Calculated properties

Task: estimate the hybrid DFT (HSE06) result for KLiNb₂S₆ in R3, rhombohedral.
Answer: calculated smallest valence-to-conduction band gap at the same k-point 2.118 eV

Q: What does HISS give for Cd₄MgSTe₄ in R3m, rhombohedral?
A: The calculated smallest valence-to-conduction band gap at the same k-point is 1.594 eV and the hole effective mass (harmonic mean over directions) is 0.327 m_e.

Task: estimate the rVV10 result for C₂₆H₁₂F₂N₂O₄ in P2₁/c, monoclinic (pressurized to 2 GPa).
Answer: calculated smallest valence-to-conduction band gap at the same k-point 1.325 eV

Task: estimate the GW (G0W0 from PBEsol) result for AuCl₃ in P2₁/c, monoclinic (pressurized to 0.5 GPa).
Answer: calculated smallest valence-to-conduction band gap at the same k-point 2.846 eV

Q: What does TASK give for TlAlF₆ in R3̄, rhombohedral?
A: The calculated smallest valence-to-conduction band gap at the same k-point is 5.022 eV.

Q: What does evGW0@PBEsol give for MgLa₂Te₄ in R3̄m, rhombohedral?
A: The calculated smallest valence-to-conduction band gap at the same k-point is 2.700 eV.

Q: What does PBEsol+D3 give for Mg8SeTe7 in Fmm2?
A: The calculated smallest valence-to-conduction band gap at the same k-point is 2.364 eV.

Task: estimate the HSE06+D3(BJ) result for C₂₆H₁₀N₄ in P1̄, triclinic (pressurized to 2 GPa).
Answer: calculated smallest valence-to-conduction band gap at the same k-point 0.961 eV

Q: What does hybrid DFT (HSE06) give for Cd₆MgZnS₆Se₂ in Fmm2, orthorhombic (under biaxial strain of +1.2% in the (010) plane)?
A: The calculated smallest valence-to-conduction band gap at the same k-point is 2.033 eV.

Q: What does hybrid DFT (HSE06) give for KTlI₂ in R3̄m, rhombohedral (pressurized to 2 GPa)?
A: The calculated smallest valence-to-conduction band gap at the same k-point is 3.677 eV and the hole effective mass (harmonic mean over directions) is 0.784 m_e.

Q: What does TPSSh give for ZnHg2S2Se in Cmc21 (on the lattice of CdHg2S2Se)?
A: The calculated smallest valence-to-conduction band gap at the same k-point is 0.701 eV.

Task: estimate the r2SCAN+rVV10 result for Pb3STeSe in C2/m (+1.2% biaxial strain in the (100) plane).
Answer: calculated smallest valence-to-conduction band gap at the same k-point 0.682 eV

Q: What does evGW0@PBEsol give for SnF4 in C2/c?
A: The calculated smallest valence-to-conduction band gap at the same k-point is 6.838 eV.

Task: estimate the vdW-DF2 result for wurtzite-stannite Cu₂ZnGeSe₄ (under biaxial strain of +1.6% in the (100) plane, other dimensions fixed) (remark: doubtful: the gap is so narrow that the bands may be crossed or inverted).
Answer: calculated smallest valence-to-conduction band gap at the same k-point 0.153 eV
Experiment gives unstrained Cu2ZnGeSe4 (I-4) a band gap of 1.38 eV (powder, diffuse reflectance).

Q: What does DD-r2SCANH give for C₆H₅FN₂O₂ in P2₁/c, monoclinic?
A: The calculated smallest valence-to-conduction band gap at the same k-point is 5.408 eV.

Q: What does hybrid DFT (HSE06) give for Rb2TiBrCl5 in I4mm (+0.75% uniaxial strain along [110])?
A: The calculated smallest valence-to-conduction band gap at the same k-point is 3.201 eV, the strain energy per atom is 0.025 meV atom⁻¹ and the uniaxial stress (tension positive) is 0.068 GPa.

Q: What does HISS+SOC give for CIN in R3m, rhombohedral?
A: The calculated smallest valence-to-conduction band gap at the same k-point is 6.159 eV.

Task: estimate the hybrid DFT (HSE06) result for Ge₂SnS₃Se₃ in P3m1, trigonal.
Answer: calculated smallest valence-to-conduction band gap at the same k-point 1.089 eV

Task: estimate the HSE06+D3 result for SiF4 in I-43m.
Answer: calculated smallest valence-to-conduction band gap at the same k-point 10.86 eV, isotropic shear modulus μ (Hill approximation) 3.75 GPa, isotropic Young's modulus in the Voigt–Reuss–Hill (VRH) scheme 9.79 GPa, elastic stiffness c11 9.99 GPa, elastic stiffness c12 7.57 GPa and elastic stiffness c44 7.62 GPa

Q: What does r2SCAN+D3(BJ) give for Zr₃TiS₈ in R3̄m, rhombohedral (pressurized to 1 GPa)?
A: The calculated smallest valence-to-conduction band gap at the same k-point is 0.630 eV.

Q: What does HISS give for C₁₀H₈N₆ in P2₁, monoclinic (pressurized to 0.5 GPa)?
A: The calculated smallest valence-to-conduction band gap at the same k-point is 5.290 eV.

Q: What does AM05 give for Zn3HgSe2Te2 in Amm2 (on the lattice of Cd3HgSe2Te2) (remark: doubtful: the gap is so narrow that the bands may be crossed or inverted)?
A: The calculated smallest valence-to-conduction band gap at the same k-point is 0.075 eV.

Q: What does DFT (LDA) give for K2TeO2F4 in I4/m?
A: The calculated smallest valence-to-conduction band gap at the same k-point is 3.336 eV.

Task: estimate the CAM-B3LYP result for AgCuHgSnS₄ in I4̄, tetragonal.
Answer: calculated smallest valence-to-conduction band gap at the same k-point 3.267 eV